Within HISS+SOC, the (010) surface of Pb2Sn2HgS5 (Cm) (6.2 Å film) is found to have a computed band gap of 1.13 eV. Within HSE03, the (100) RuCo₂CuAl₄ surface (I4/mmm) (film thickness 9.8 Å) is found to have a computed band gap of 0.00 eV. Within hybrid DFT (HSE06), the (010) surface of NbPtGe (Pnma) (9.8 Å film) is found to have a computed band gap of 0.00 eV. In experiments on bulk NbPtGe (Pnma), the band gap is 0 eV (metallic, no gap). Within HSEsol+SOC, the (110) NbRh₂Al₃ surface (P4/mmm) (film thickness 6.2 Å) is found to have a computed band gap of 0.00 eV. Within hybrid DFT (HSE06), the (101) Cs₂SnBr₄I₂ surface (I4/mmm) (film thickness 12.8 Å) is found to have a computed band gap of 2.18 eV. In the lab, Cs2SnBr4I2 (alloy, Fm-3m) shows a band gap of 1.63 eV (film, from diffuse reflectance spectra). the (001) Nb₂Sn₃ surface (Cmce) (film thickness 10.6 Å) was studied in DFT-PBEsol, where its computed band gap equals 0.00 eV. Within hybrid DFT (HSE06), the (110) Ba₃LaAg₄ surface (P4/mmm) (film thickness 13.9 Å) is found to have a computed band gap of 0.00 eV. Within hybrid DFT (HSE06), Sc₃Zn₄Sn₂ (P6̄2m) is found to have a computed band gap of 0.00 eV.